crystal & symmetry & case & functional & remark & result & observed \\
\hline
BaPd3Ge & Imma & Ag substituting for Pd (site 2 of 2), 1 in 18 & GAM & doubtful: it includes the strain energy of another functional's geometry & substitutional energy 0.89 eV & - \\
Ga$_{2}$AlSb$_{3}$ & P6$_{3}$mc, #186 & (10-10) slab, slab thickness = 3.7 Å & DFT-HSE06 & - & surface formation energy 0.42 J/m^2 & - \\
α-NiMoO$_{4}$ & C2/m, #12 & - & DD-PBE0 & - & calculated max. energy gap near E$_{F}$ 3.232 eV; calculated E$_{LUMO}$ − E$_{HOMO}$ 3.232 eV; largest atomic spin magnetic moment 1.668 μB & optical gap = 2.81 eV (powder, UV-Vis diffuse reflectance), ordered moment = 1.45 μB (for Ni, 1.5 K, neutron powder diffraction) \\
SrYPt$_{2}$P$_{2}$ & P-3m1, #164 & - & DFT-PBEsol & - & density of electronic states g(E) within roughly 0.4 eV on either side of the Fermi level 0.348 states/eV per atom & - \\
PtSn$_{2}$ & P2$_{1}$/c, #14 & (010) slab, slab thickness = 13.1 Å & DFT-HSE06 & - & calculated E$_{g}$ 0.00 eV & - \\
BaPt2Sb2 & C2/m & (110) surface, 19.1 Å film & DFT-HSE06 & - & density of electronic states g(E) within roughly 0.2 eV on either side of the Fermi level 0.399 states/eV per atom & - \\
Sr2CrN3 & P-1 & La substituting for Sr (site 1 of 2), 1 in 12 & PET-OMat-S (machine-learned potential) & - & substitutional energy -0.76 eV & - \\
CaRuCoSi$_{2}$ & I-4m2, #119 & (100) slab, slab thickness = 10.0 Å & DFT-HSE06 & - & density of electronic states g(E) within roughly 0.2 eV on either side of the Fermi level 0.366 states/eV per atom & - \\
SrCuAs & P6$_{3}$/mmc, #194 & (11-20) slab, slab thickness = 4.2 Å & DFT-HSE06 & - & calculated minimum direct energy gap 1.604 eV & - \\
HfCrSi & Pnma, #62 & (010) slab, slab thickness = 6.8 Å & MACE-MPA-0 (machine-learned potential) & - & surface formation energy 2.20 J/m^2 & - \\
Rh$_{7}$Ge & Pmm2, #25 & - & MACE-MPA-0 (machine-learned potential) & - & average volume per atom 14.1 Å³ per atom & - \\
LiRuO3 & P21/m & - & DFT-r2SCAN & - & average volume per atom 11.5 Å³ per atom & - \\
CaPtP & P-6m2 & - & DFT-HSE06 & doubtful: it includes the strain energy of another functional's geometry & E$_{f}$ -1.22 eV atom⁻¹ & - \\
Na$_{2}$ScSbTe$_{4}$ & P2/m, #10 & Ti$_{\mathrm{Sb}}$, substitution level 1/4 & DFT-r2SCAN & - & unit cell dimension a 7.464 Å; b-axis length 4.292 Å; c-axis lattice parameter 7.867 Å; average distance from the dopant site to its 6 nearest neighbors 2.890 Å; per-atom volume change ΔV/V$_{0}$ -1.817 % & - \\
ordered Sr$_{0.5}$Ca$_{0.5}$CrO$_{4}$ & I-4m2, #119 & (100) slab, slab thickness = 7.4 Å & DFT-HSE06 & - & calculated minimum direct energy gap 4.266 eV & - \\
ZnTiF$_{6}$ & R-3, #148 & (11-20) slab, slab thickness = 13.3 Å & HISS & - & ionisation energy 11.12 eV & - \\
Pd$_{2}$In & Pnma, #62 & (001) slab, slab thickness = 16.5 Å & DFT-r2SCAN & - & E$_{vac}$ − E$_{F}$ 4.42 eV & - \\
B$_{4}$PAsSb$_{2}$ & R3m, #160 & - & DFT-PBEsol & - & speed of sound (shear waves, polycrystal) 4.414 km/s; θ$_{D}$ from elastic constants 584.6 K & - \\
BaCu2In & P63/mmc & (10-10) surface, 3.9 Å film & TASK & - & E$_{vac}$ − E$_{F}$ 2.90 eV & - \\
MgZn$_{5}$O$_{6}$ & C2/m, #12 & (100) slab, slab thickness = 6.4 Å & DFT (LDA) & - & ionisation energy 5.45 eV & - \\
CaMg3C4O12 & R32 & P substituting for O (site 2 of 3), 1 in 24 & DFT-PBEsol & - & substitutional energy 6.86 eV & - \\
ordered Rb$_{0.5}$Na$_{2.5}$As & Immm, #71 & (010) slab, slab thickness = 4.5 Å & TASK & - & electron affinity χ 0.82 eV & - \\
MnIr$_{2}$Co & I-4m2, #119 & - & DFT (LDA) & - & magnetic moment per atom 0.55 μ_B/atom & - \\
SrMg$_{4}$La$_{5}$ & P4/mmm, #123 & neutral Mg$_{\mathrm{La}}$ (13-fold site), relative to the pure elements, supercell of 40 atoms & DFT-r2SCAN & doubtful & formation energy E$_{f}$ 0.11 eV & - \\
ordered MoSe$_{1.6}$Te$_{0.4}$ & - & Sc$_{\mathrm{Mo}}$ (site 4 of 5) in a sheet, Sc doping level: 10% & DFT-PBEsol & doubtful & E$_{vac}$ − E$_{F}$ 5.19 eV & - \\
NiYb & Pnma, #62 & (010) slab, slab thickness = 5.8 Å & DFT-HSE06 & - & ionisation energy 3.22 eV & - \\
CrPd8 & I4/mmm & (100) surface, 12.3 Å film & DFT-HSE06 & not the ground state & calculated E$_{g}$ 0.00 eV & - \\
CaCu$_{2}$Sb$_{2}$O$_{4}$Se$_{2}$ & P-1, #2 & P$_{\mathrm{Se}}$, substitution level 1/8 & r2SCAN+D3(BJ) & - & density of electronic states g(E) within roughly 0.4 eV on either side of the Fermi level 0.322 states/eV per atom & - \\
Y2InSn2 & P4/mbm & neutral In vacancy, 30-atom cell & HSEsol & - & density of electronic states g(E) within roughly 0.4 eV on either side of the Fermi level 0.378 states/eV per atom & - \\
ordered AgTe$_{0.5}$SSe$_{0.5}$ & Cmc2$_{1}$, #36 & (010) slab, slab thickness = 4.2 Å & DFT (LDA) & - & calculated E$_{g}$ 1.11 eV & - \\
Co$_{3}$Si & Pm-3m, #221 & neutral V$_{\mathrm{Co}}$, calculated in a cell of 32 atoms & DFT-r2SCAN & - & average outward displacement of the defect's nearest neighbors -0.048 Å; largest displacement magnitude among host-lattice atoms 0.091 Å & - \\
AgIn$_{5}$S$_{4}$Se$_{4}$ & P-42m, #111 & neutral Cu$_{\mathrm{i}}$, calculated in a cell of 28 atoms & DFT-HSE06 & - & calculated max. energy gap near E$_{F}$ 0.922 eV; calculated E$_{LUMO}$ − E$_{HOMO}$ 0.000 eV & - \\